Computed values

crystal; symmetry; system; functional; remark; result; measured
cubic Mn2RuSn; F-43m; -1.5% biaxial strain parallel to (111); r2SCAN+rVV10; -; "density of states within about 0.2 eV of the Fermi level 0.336 states/eV per atom; mean Fermi velocity 4.696 10⁵ m/s; spin polarisation near the Fermi level 55.31 %; largest spin moment on one atom 3.959 μB"; -
orthorhombic LaInO3; Pnma; -0.75% [100] uniaxial strain; DFT-r2SCAN; without LO-TO splitting; highest zone-center phonon 616 cm-1; -
tantalum tungsten niobium carbide Ta2WNbC2; Pm; -; LAK; -; density of states within about 0.2 eV of the Fermi level 0.361 states/eV per atom; -
BiGaO2S; P4mm; -; BEEF-vdW; -; calculated band gap 1.4 eV; -
HfZrSe2Te2; C2/m; -1.6% biaxial strain parallel to (100); r2SCAN+D3(BJ); -; lowest optical phonon at the zone centre (negative if imaginary) 63.98 cm⁻¹; -
strontium oxide SrO; P63/mmc; constrained to the BaO lattice; PET-OMAD-S (machine-learned potential); without LO-TO splitting; highest zone-center phonon 268 cm-1; unstrained SrO (Fm-3m): highest zone-centre phonon 224.2 cm⁻¹ (TO mode)
Ba2NH; P-3m1; -; DFT-PBEsol; -; calculated band gap 1.5 eV; -
tin germanide SnGe; R-3m; -; DFT-r2SCAN; -; density of states within about 0.2 eV of the Fermi level 0.142 states/eV per atom; -
Al5P4As; Imm2; -; vdW-DF3-opt2; doubtful: it includes the strain energy of another functional's geometry; formation energy -0.6 eV/atom; -
K2HgPbO4; P2/m; -; DFT (LDA); doubtful: it includes the strain energy of another functional's geometry; formation energy -1.3 eV/atom; -
scandium tantalum carbide ScTaC2; R-3m; constrained to the YTaC2 lattice; DFT-PBEsol; -; "resistivity from phonons at 300 K (in the basal plane) 41.91 μΩ cm; resistivity from phonons at 300 K (along c) 44.28 μΩ cm; electron-phonon coupling constant λ 0.466; electrons' mean free path at 300 K 6.622 nm"; -
tin mercury sulfide SnHgS2; P3m1; -; DFT-PBEsol; -; volume 26 Å³/atom; -
InAl4As4Sb; R3m; -; PET-MAD-S 1.6+D3(BJ) (machine-learned potential); -; bulk modulus 63 GPa; -
molybdenum tungsten selenide MoWSe4; P-6m2; -; SevenNet-l3i5 (machine-learned potential); doubtful: it includes the strain energy of another functional's geometry; formation energy -0.6 eV/atom; -
calcium platinum phosphide Ca2PtP; Amm2; -; PET-OMat-S (machine-learned potential); -; formation energy -1.0 eV/atom; -
AlSb2O4Br; P4/mmm; -; DFT-r2SCAN; -; "onset of strong absorption (10 per μm) 3.318 eV; reflectance at 589 nm 20.03 %; refractive index at 589 nm 2.620; extinction coefficient at 589 nm 0.021; refractive index at 193 nm 1.762; extinction coefficient at 193 nm 2.054"; -
CsYLuF7; Amm2; -; DFT-PBEsol; -; volume 17 Å³/atom; -
CrCu3 intermetallic; Pm-3m; -; DFT-HSE06; not the ground state; volume 13 Å³/atom; -
ScAgGaSn intermetallic; Pmmm; -; PET-OMat-S (machine-learned potential); -; "shear modulus (Hill average) 31.25 GPa; Young's modulus (Hill average) 81.59 GPa; Poisson's ratio (Hill average) 0.305; longitudinal speed of sound in a polycrystal 3.963 km/s; transverse speed of sound in a polycrystal 2.098 km/s; elastic Debye temperature 257.4 K"; -
sodium lead antimonide NaPbSb; P4/nmm; -; r2SCAN+rVV10; doubtful: it includes the strain energy of another functional's geometry; formation energy -0.2 eV/atom; -
B2 CoSi; -; -; r2SCAN+SOC; -; "density of states within about 0.2 eV of the Fermi level 0.528 states/eV per atom; largest spin moment on one atom 0.933 μB; largest orbital moment on one atom, in size 0.017 μB"; -
zinc-blende MgSe; F-43m; +2.4% biaxial strain in the (111) plane, other dimensions held; DFT-HSE06; -; calculated smallest direct gap 3.313 eV; unstrained MgSe (zinc blende, F-43m): band gap 4.05 eV (300 K)
vanadium palladium selenide VPd3Se4; P-43m; constrained to the VNi3Se4 lattice; PBEsol+DMFT; -; "largest lasting moment of a d shell in the paramagnet 0.306 μB; largest instantaneous moment of a d shell 1.875 μB; mass enhancement of the quasiparticles 1.122"; -
TiRuAl2 intermetallic; F-43m; at 4 gigapascals; DFT-r2SCAN; -; "lowest optical phonon at the zone centre (negative if imaginary) 205.5 cm⁻¹; mean lattice thermal conductivity at 300 K 17.69 W/(m K); mean lattice thermal conductivity at 300 K with a single isotope of each element 18.35 W/(m K)"; -